DFT results

HSE predicts that Fe3Ni2Pt (Cmmm, no. 65) has a calculated electronic band gap of 0.00 eV.
HSE predicts that F2Mg (Fd-3m, no. 227) has a calculated electronic band gap of 8.54 eV. When F2Mg (P42/mnm) is measured, the band gap is 12.0 eV.
PBE0+SOC predicts that ZnHg4Se5 (I-4m2) (on the lattice of CdHg4Se5) has a calculated electronic band gap of 0.55 eV.
HSE predicts that Ge2S10Sn3 (P-3m1, no. 164) has a calculated electronic band gap of 1.21 eV.
HSE predicts that Sc4Se3Si (I4/mmm, no. 139) ([100] axis strained uniaxially by -1%) has a calculated electronic band gap of 0.00 eV.
GGA-PBEsol predicts that SiSn (Imm2, no. 44) (2 GPa) has a calculated electronic band gap of 0.00 eV.
TASK predicts that wulfenite (PbMoO4) (I41/a) has a calculated electronic band gap of 3.38 eV.
HSE12s+SOC gives ZrTaSnTe6 (P3m1) a calculated electronic band gap of 0.00 eV.
DFT-LDA predicts that Rb2Pb2S3 (C2/m) has a calculated electronic band gap of 1.00 eV.
HSE gives Cs2I4InNa (P2/m, no. 10) a calculated electronic band gap of 3.43 eV.
DD-r2SCANH gives BrCs (R3m, no. 160) a calculated electronic band gap of 7.15 eV. Experimentally, BrCs (Pm-3m) has a band gap of 7.3 eV.
QSGW predicts that ilmenite-type O3TiZn has a calculated electronic band gap of 6.03 eV. In the lab, it shows a band gap of 3.06 eV.
HSE predicts that AuAg2In (Pmmm) has a calculated electronic band gap of 0.00 eV.
B1WC predicts that CsAlSbH (R3m) (on the lattice of RbAlSbH) has a calculated electronic band gap of 2.60 eV.
HSE predicts that Ag2Ga2LaSr (P-3m1, no. 164) ([11-20] axis strained by +2.4%, remaining dimensions unchanged) (remark: doubtful: it relaxed to a cell whose proportions differ from the given one's by over 8%) has a calculated electronic band gap of 0.00 eV.
AM05+SOC predicts that MnPt (Pmma) has a calculated electronic band gap of 0.00 eV. As measured, MnPt (P4/mmm) has a band gap of 0 eV (metallic, no gap).
HSE predicts that GeNi2SiY2 (P-6m2, no. 187) (same cell size and shape as La2Ni2GeSi) has a calculated electronic band gap of 0.00 eV.
HSEsol+SOC predicts that MoNbW8 (P-1, no. 2) has a calculated electronic band gap of 0.00 eV.
HSE gives Mg2Se5Zn3 (I-4m2, no. 119) a calculated electronic band gap of 2.80 eV.
HSE predicts that chalcopyrite N2SiZn (biaxial ε∥ = +2.4%, (001) plane) has a calculated electronic band gap of 4.47 eV.
HSE predicts that AlCLa2Sr (P4/mmm, no. 123) has a calculated electronic band gap of 0.00 eV.
GGA-PBEsol predicts that CdHgS4Zn2 (Cm, no. 8) (2 GPa) has a calculated electronic band gap of 0.98 eV.
DFT-LDA gives BBaLiSe3 (C2/m, no. 12) (6 GPa) a calculated electronic band gap of 0.89 eV.
GGA-PBEsol predicts that AuBa2BrO2 (R-3m, no. 166) has a calculated electronic band gap of 2.22 eV.
RS-DDH predicts that KLuO2 (R3m, no. 160) has a calculated electronic band gap of 6.26 eV.
HSE gives CdHgSe2 (P3m1, no. 156) a calculated electronic band gap of 0.50 eV.
rev-vdW-DF2 predicts that S (Cmme, no. 67) (4 GPa) has a calculated electronic band gap of 0.42 eV. As measured, S (Fddd) at ambient pressure has a band gap of 2.6 eV (300 K).
OFR2 predicts that Co2Mo3Ni (P-6m2, no. 187) (same cell size and shape as Mo3Ru2Ni) has a calculated electronic band gap of 0.00 eV.
SCAN0 gives CdK2S4Sn (I-42m, no. 121) (+1.5% equibiaxial strain in (110), other strain components zero) a calculated electronic band gap of 4.11 eV. When unstrained CdK2S4Sn (monoclinic) is measured, the band gap is 2.2 eV.
r²SCAN predicts that Mg4O5Zn (R-3m, no. 166) has a calculated electronic band gap of 4.23 eV.
vdW-DF2 gives Cs2F4RbTl (P2/m, no. 10) a calculated electronic band gap of 4.07 eV.
HSE12 gives BCu6Sn2 (Fm-3m, no. 225) a calculated electronic band gap of 0.00 eV.